Simulation summary

InTe (P63/mmc), on the lattice of InSe | PBE+D3(BJ) (remark: without LO-TO splitting) | highest phonon wavenumber at q = 0 (without LO–TO splitting) 238 1/cm
O3 Pb1 Sn1 (Amm2, no. 38) | GGA-PBE (remark: without LO-TO splitting) | highest phonon wavenumber at q = 0 (without LO–TO splitting) 606 1/cm
Al1 Ga1 Sb2 (P3m1, no. 156) | PET-OMat-S+D3(BJ) (machine-learned potential) (remark: without LO-TO splitting) | highest phonon wavenumber at q = 0 (without LO–TO splitting) 318 1/cm
BaGaGeH (P3m1), +4.5% biaxial strain in the (11-20) plane | r²SCAN (remark: without LO-TO splitting) | highest phonon wavenumber at q = 0 (without LO–TO splitting) 1109 1/cm
cuprite (Cu2O), -1.2% (111) biaxial strain | optB88-vdW (remark: without LO-TO splitting) | highest phonon wavenumber at q = 0 (without LO–TO splitting) 628 1/cm [experiment: unstrained Cu2O (cuprite, Pn-3m): highest zone-centre phonon = 605 cm⁻¹ (single crystal, infrared reflectance with Kramers-Kronig transformation)]
Mn2NAs (P-6m2) | SevenNet-l3i5 (machine-learned potential) (remark: without LO-TO splitting) | highest phonon wavenumber at q = 0 (without LO–TO splitting) 582 1/cm
Ga1 O4 Sc1 Zn1 (Imma, no. 74) | SevenNet-0 (machine-learned potential) (remark: without LO-TO splitting) | highest phonon wavenumber at q = 0 (without LO–TO splitting) 629 1/cm
Al1 As1 In1 P1 (R3m, no. 160), +1% (0001) biaxial strain | PET-OMAD-S+D3(BJ) (machine-learned potential) (remark: without LO-TO splitting) | highest phonon wavenumber at q = 0 (without LO–TO splitting) 383 1/cm
Cd1 Mg1 O6 Sn2 (R3, no. 146) | PET-MAD-S 1.6 (machine-learned potential) (remark: without LO-TO splitting) | highest phonon wavenumber at q = 0 (without LO–TO splitting) 638 1/cm
HgZnSe2 (P3m1) | SevenNet-0 (machine-learned potential) (remark: without LO-TO splitting) | highest phonon wavenumber at q = 0 (without LO–TO splitting) 202 1/cm
C1 N1 Ti2 (P4/mmm, no. 123), pressure: 6 GPa | GFN1-xTB (tight binding) (remark: without LO-TO splitting) | highest phonon wavenumber at q = 0 (without LO–TO splitting) 529 1/cm
Ge7 Si1 (Amm2, no. 38) | GGA-PBE (remark: without LO-TO splitting) | highest phonon wavenumber at q = 0 (without LO–TO splitting) 365 1/cm
N1 W1 (P6_3mc, no. 186), biaxially strained by -3.6% in the (0001) plane, cell otherwise fixed | PET-MAD-S 1.6 (machine-learned potential) (remark: without LO-TO splitting) | highest phonon wavenumber at q = 0 (without LO–TO splitting) 807 1/cm
Ge1 Si7 (Cmm2, no. 35), pressure: 3 GPa | Tersoff (force field) (remark: without LO-TO splitting) | highest phonon wavenumber at q = 0 (without LO–TO splitting) 596 1/cm
rocksalt HfC, -0.5% (001) biaxial strain | GGA-PBEsol (remark: without LO-TO splitting) | highest phonon wavenumber at q = 0 (without LO–TO splitting) 466 1/cm
In1 N2 Sc1 (P4/nmm, no. 129) | PET-OMAD-S (machine-learned potential) (remark: without LO-TO splitting) | highest phonon wavenumber at q = 0 (without LO–TO splitting) 581 1/cm